DFT results

Crystal  Symmetry  System  experimental value  Theory  Remark  Result
double perovskite Ba₂CaTeO₆  -  -  highest zone-centre phonon = 748 cm⁻¹ (powder, Raman)  r²SCANh  without LO-TO splitting  highest zone-center phonon 763 cm-1
Y3Se2  R-3m  -  -  r²SCAN+rVV10  -  volume 26.2 Å³/atom
Ca₂Ge₃O₈  C2/m  temperature: 300  -  r²SCAN  -  lattice thermal conductivity along c at 300 K by the Boltzmann equation in r2SCAN 9.92 W/(m K)
Mn₃Au₅  C2/m  -  -  r²SCAN  -  largest atomic moment 4.28 μB; magnetisation 0.00 T; size of the spin polarisation at Fermi level 0.00 %; lead of parallel spins over the best other order -87 meV per magnetic atom
Ti2Nb3  I4/mmm  -  -  PBEsol  -  formation energy 0.06 eV/atom
RbNaTa₂O₆  Fm3̄m  -  -  r²SCAN+rVV10  -  magnetic moment 0.00 μB/atom
Mn5Ga  Cmmm  -  -  r²SCAN  -  shear modulus 54 GPa; Young's modulus 134 GPa
AgInSeS  I2₁2₁2₁  -  -  HSE06  -  formation energy -0.55 eV/atom
Ta₂Cr₂C₃  R3̄m  -  -  r²SCAN  -  magnetic moment 0.00 μB/atom
K2SnAs2S6  P-3  -  -  r²SCAN+rVV10  -  formation energy -0.74 eV/atom
Zn₂SnSiP₄  I4̄  -  -  Boltzmann equation in r²SCAN  -  share of the lattice thermal conductivity that is tunnelling between modes at 300 K by the Boltzmann equation in r2SCAN 0.28 %; ratio of the best direction's lattice thermal conductivity to the worst's at 300 K by the Boltzmann equation in r2SCAN 1.12; lattice thermal conductivity in its worst direction at 300 K by the Boltzmann equation in r2SCAN 25.62 W/(m K); mean width of the phonons, as a share of their frequency, at 300 K by the Boltzmann equation in r2SCAN 0.83 %; mean lattice thermal conductivity in r2SCAN at 300 K 27.7 W/(m K)
SrAlGeF  P3m1  -  -  r²SCAN  -  formation energy -1.78 eV/atom
PrCuZn  Pnma  -  -  r²SCAN  -  phonon-limited resistivity at 300 K along the best direction 69.48 μΩ cm
Y₄P₃  R3̄m  -  -  r²SCAN  -  density 4.23 g/cm³; energy above competing phases 26 meV/atom; cohesive energy 5.40 eV/atom; states at Fermi level 0.30 per eV per atom
LiEuSn  Pnma  -  -  r²SCAN  -  formation energy -0.63 eV/atom
ReSi  P213  -  -  r²SCAN  -  magnetic moment 0.00 μB/atom
CuGaSeS  I2₁2₁2₁  -  -  HSE06 with spin-orbit coupling where it matters, averaged at 300 K, over all directions  -  mean hole mass in HSE06 0.73 mₑ
BiGaTeO₆  P312  -  -  HSE06  -  magnetic moment 0.00 μB/atom
MgB₂O₄  C2/c  -  -  r²SCAN+rVV10  -  formation energy -2.78 eV/atom
Sc6Ni2Si  P-62m  -  -  r²SCAN, for the best-conducting or the mean polarisation  above a zero of ε1 at 0.32 eV that is too damped to count  energy of the lowest plasmon for the best-conducting or the mean polarisation 14.19 eV
Zr₂Au  C2/m  element: Au  -  r²SCAN, harmonic  -  root-mean-square displacement of Au along one axis at 298 K by r2SCAN 0.102 Å
Os₂AuBe₃  P4/mmm  -  -  r²SCAN  -  volume 11.5 Å³/atom
AgGa₃As₂Se₂  P4̄m2  -  -  HSE06  -  complexity factor of the electrons in HSE06 1; electron mass in HSE06, in the lightest direction 0.08 mₑ; electron mass in HSE06, in the heaviest direction 0.12 mₑ; least vertical distance from the electrons' band to the next, near its edge, in HSE06 1.02 eV; assured complexity factor of the electrons in HSE06 1; assured density-of-states mass of the electrons in HSE06 0.09 mₑ
TeI₃Cl  Pmn2₁  -  -  the Bethe-Salpeter equation for an X-ray absorption spectrum (on r²SCAN's bands)  -  cross-section at the first peak of the Cl K edge by the Bethe-Salpeter equation 0.28 Mb